DFT (PBEsol) gives LiAgCl2(11-20) [R3m] (4.0-Å-thick slab) an electron affinity χ of 3.03 eV. rSCAN predicts that ordered AlP0.5As0.5(11-20) [R3m] (9.9-Å-thick slab) has an electron affinity χ of 4.62 eV. HSE06@PBE predicts that a sheet of alpha-SnSe [Pnma] (4 layers) has an electron affinity χ of 3.51 eV. As measured, SnSe (orthorhombic (GeS-type, Pnma)) has an electron affinity of 4.03 eV ((100) face, photoemission plus optical absorption). r2SCAN meta-GGA predicts that the (100) surface of Sr2TiSnO6 [I4/m] (8.4 Å film) has an electron affinity χ of 3.53 eV. DFT (PBEsol) predicts that a sheet of AlInTeSe (remark: doubtful) has an electron affinity χ of 3.84 eV. DFT (PBE) predicts that Cs3HBr2(11-20) [P-6m2] (4.9-Å-thick slab) has an electron affinity χ of 1.19 eV. DFT (PBEsol) predicts that YScInN3(0 1 0) [Imm2] (9.4-Å-thick slab) has an electron affinity χ of 2.73 eV. HSE06@PBE predicts that a (110) film of silicon(IV) oxide (t ≈ 12 Å, outermost O atoms replaced with Se) has an electron affinity χ of 3.48 eV. DFT (PBE) predicts that trilithium arsenide(1 1 0) [Fm-3m] (10.8-Å-thick slab) has an electron affinity χ of 3.00 eV. DFT (PBEsol) gives BaCdSbF(1 0 0) [P4/nmm] (4.6-Å-thick slab) an electron affinity χ of 2.92 eV. DFT (PBE) predicts that P substituting for Se in a sheet of Al2SeS (1 in 9) has an electron affinity χ of 5.18 eV. HSE06@PBE predicts that a sheet of ReAg2Cl6 [R-3] (number of layers: 2) has an electron affinity χ of 4.74 eV.